Computed values

## CuAlBr4 in P-42c
r²SCAN results
calculated widest gap near the Fermi level: 2.699 eV
calculated gap between filled and empty levels: 2.699 eV
lab value: optical gap = 4.39 eV (powder, diffuse reflectance onset)

## Mg2ScTaO6 in R3, No. 146
LDA results
calculated widest gap near the Fermi level: 4.332 eV
calculated gap between filled and empty levels: 4.332 eV